DFT results

We ran HISS+SOC on Ag3Te in Pm-3m, no. 221 and found that its calculated band gap is 0.0 eV.

We ran N12 on ZnCaSSe in P-4m2, no. 115 and found that its mean electronic relative permittivity is 4.985, its long-wavelength refractive index (mean over directions) is 2.233 and its birefringence (extraordinary less ordinary index) is -0.028.

We ran HSE06 hybrid DFT on Zr2HfN2 in Immm, no. 71 and found that its energy of formation is -1.5 eV/atom.

In the lab, Ru2LaP2 (I4/mmm) shows a band gap of 0 eV (a metal, no gap). We ran HSE12s on Ru2LaP2 in Fmmm, no. 69 and found that its calculated band gap is 0.0 eV.

When ZnPbSn2SeTe3 in Amm2, no. 38 is calculated with r2SCAN meta-GGA, the highest zone-centre vibration of the computed cell is 156.1 cm⁻¹ and the energy of mixing from Pb3ZnSeTe3 and Sn3ZnSeTe3 in the Amm2 structure is -3.956 meV/atom.

We ran SCAN on VCo2Zn in P4/mmm and found that its density of states within about 0.2 eV of the Fermi level is 1.030 states/eV per atom and its mean Fermi velocity is 1.891 10⁵ m/s.

We ran r2SCAN+D3(BJ)-ATM on HfMgGeO5 in Cmc2_1, no. 36 and found that its static permittivity is 13.

When AlClBrI in P2_1/m, no. 11 is calculated with rVV10, the mean electron mass is 0.40 m_e.

When MgHg3Te4 in P-43m is calculated with DFT (PBEsol), the shear modulus (Hill average) is 12.89 GPa, the Young's modulus (Hill average) is 34.92 GPa, the elastic constant C11 is 50.10 GPa, the elastic constant C12 is 34.88 GPa, the elastic constant C44 is 18.35 GPa and the Poisson's ratio (Hill average) is 0.354.

When tetragonal barium tungstate ((001) plane strained biaxially by -3%, remaining dimensions unchanged) is calculated with evGW0@r2SCAN, the calculated band gap is 7.5 eV.

When GaCuTiSc in P4mm, no. 99 is calculated with HSE06 hybrid DFT, the elastic constant C13 is 91.44 GPa, the elastic constant C33 is 150.1 GPa, the elastic constant C44 is 80.45 GPa, the Poisson's ratio (Hill average) is 0.306, the longitudinal speed of sound in a polycrystal is 5.476 km/s and the transverse speed of sound in a polycrystal is 2.897 km/s.

When Pd2CuAu in P4/mmm is calculated with PET-OMat-S (machine-learned potential), the energy of formation is -0.1 eV/atom.